Calculated properties

Crystal  Space group  Case  Theory  Remark  Result  observed
cubic ZrNF  F-43m  (110) face, 3.6 Å slab  PBE  -  electron affinity χ 2.1 eV  -
epsilon-TiH2  I4/mmm  (101) face, 12.7 Å slab  r²SCAN  -  E_vac − EF 4.1 eV  -
Bi2Sb2SeTe5  C2/m  sheet, 3 layers  r2SCAN+D3(BJ)  -  valence band maximum below the vacuum level 5.0 eV  -
wurtzite GaP  P63mc  -  HSE06@PBE  -  calculated energy band gap 2.0 eV  GaP (wurtzite, P63mc): band gap = 2.13 eV (nanostructure, 4 K)
trigonal W2Mo2S3Se5  P3m1  In-on-W substitution (In_{W}) (next to 6 Se), 1 out of 6  revPBE  doubtful: it includes the strain energy of another functional's geometry  substitution energy 3.7 eV  -
rhombohedral MgSiN2  R-3m  -  r²SCAN  -  calculated energy band gap 5.1 eV  MgSiN2 (Pna21): band gap = 5.6 eV (X-ray emission and absorption)
monoclinic ZrTiO4  P2/c  (001) face, 10.2 Å slab  PBEsol  -  surface energy σ 1.1 J/m^2  -
HfGe2  -  (001)-oriented slab, ~9 Å thick  PBEsol  -  DOS near EF (about ±0.2 eV) 0.352 states/eV per atom  -